Crystal	Space group	Case	Functional	Result	observed
hexagonal HfB₂	-	-	r²SCAN, at 300 K with vibrations	atomic volume 10.0 Å3/atom	volume 9.90 Å³/atom (diffraction)
Rb2CuVS4	Fddd	on the r2SCAN+rVV10 structure	DD-RSH-CAM with spin-orbit coupling	calculated band gap 3.47 eV	-